Computed values

HfPtCuAl (F-43m) | DFT-r2SCAN | volume 16 Å³/atom
Ta₆Rh₅Ir (Immm, No. 71) | DFT-r2SCAN | volume 16 Å³/atom
Fr2Cu2TiTe4 (C222) | r²SCAN+rVV10 | volume 33 Å³/atom
Eu(OH)₂Cl (P2₁/m, No. 11) | DFT-r2SCAN | volume 12 Å³/atom
Ba2Pd3Zn5 (Ibam) | DFT-r2SCAN | volume 21 Å³/atom
Rb₃Ce₂CdS₆ (C2/m, No. 12) | r²SCAN+rVV10 | volume 28 Å³/atom
KSbH2Br8 (P-1) | r²SCAN+rVV10 | volume 30 Å³/atom
TiRh₄Zn₂Si (P4/mmm, No. 123) | DFT-r2SCAN | volume 13 Å³/atom
ScCu₅ (F-43m, No. 216) | DFT-r2SCAN | volume 13 Å³/atom
Fe₇CoN₂ (Fm-3m, No. 225) | DFT-r2SCAN | volume 11 Å³/atom
TbFe6Sn6 (Cmcm) | DFT-r2SCAN | volume 18 Å³/atom; vs experimental value: volume = 17.22 Å³/atom (diffraction)
RbLiBe₂Cl₆ (R-3, No. 148) | r²SCAN+rVV10 | volume 26 Å³/atom
YbSe4Cl6 (P-1) | r²SCAN+rVV10 | volume 28 Å³/atom
(H₅O₂)₂(SO₄) (P-42₁c, No. 114) | r²SCAN+rVV10 | volume 9 Å³/atom; vs experimental value: volume = 9.36 Å³/atom (diffraction)
Ta₂NbMoS₈ (Pmm2, No. 25) | r²SCAN+rVV10 | volume 19 Å³/atom
Tl₈PaSe₆ (R-3, No. 148) | r²SCAN+rVV10 | volume 32 Å³/atom
C17H11Cl2CuN3 (P-1) | r²SCAN+rVV10 | volume 10 Å³/atom
CsRbSn₂Bi₂ (P3m1, No. 156) | r²SCAN+rVV10 | volume 41 Å³/atom
Mg₈Ni₄B (Fd-3m, No. 227) | DFT-r2SCAN | volume 16 Å³/atom
Ni5Sb(PO4)6 (R3) | r²SCAN+U | volume 12 Å³/atom
NaZn4P3 (R-3m) | DFT-r2SCAN | volume 18 Å³/atom
LiMgGaF₆ (P4₂nm, No. 102) | DFT-r2SCAN | volume 10 Å³/atom
C₁₂H₁₂F₁₂ (P-1, No. 2) | r²SCAN+rVV10 | volume 9 Å³/atom; vs experimental value: volume = 10.16 Å³/atom (293 K, diffraction)
Ba3Pt2Au (Cmmm) | DFT-r2SCAN | volume 29 Å³/atom